CsCl-type ErAu: theory against experiment

### Lattice constant a
| source | value | notes |
|---|---|---|
| hybrid DFT (HSE06) | 3.554 Å | calculated |
| DFT (r2SCAN) | 3.536 Å | calculated |
| r2SCANh | 3.534 Å | calculated |
| PBE0 | 3.553 Å | calculated |
| MS2 | 3.51 Å | calculated |
| r2SCAN+D3 | 3.516 Å | calculated |
| BLYP | 3.625 Å | calculated |
| DFT-PBE | 3.567 Å | calculated |
| DFT (LDA) | 3.47 Å | calculated |
| rVV10 | 3.59 Å | calculated |
| SCAN | 3.501 Å | calculated |
| DFT-PBEsol | 3.509 Å | calculated |
| LAK | 3.594 Å | calculated |
| rev-vdW-DF2 | 3.535 Å | calculated |
| lab | 3.535 Å | CsCl type, 298 K |
| lab | 3.527 Å | diffraction |

### Volume
| source | value | notes |
|---|---|---|
| DFT (LDA) | 20.89 Å³/atom | calculated |
| vdW-DF3-opt2 | 21.98 Å³/atom | calculated |
| DFT-PBEsol | 21.61 Å³/atom | calculated |
| MACE-MPA-0 (a learned potential that was trained on PBE), at its own relaxed structure and not DFT's | 22.76 Å³/atom | calculated |
| hybrid DFT (HSE06) | 22.45 Å³/atom | calculated |
| rVV10 | 23.13 Å³/atom | calculated |
| r2SCAN+D3 | 21.73 Å³/atom | calculated |
| RPBE | 23.42 Å³/atom | calculated |
| r2SCANh | 22.07 Å³/atom | calculated |
| DFT (r2SCAN) | 22.13 Å³/atom | calculated |
| optB88-vdW | 22.4 Å³/atom | calculated |
| DFT-PBE | 22.7 Å³/atom | calculated |
| revTPSS | 21.78 Å³/atom | calculated |
| rev-vdW-DF2 | 22.09 Å³/atom | calculated |
| lab | 22.08 Å³/atom | diffraction |
| lab | 21.94 Å³/atom | diffraction |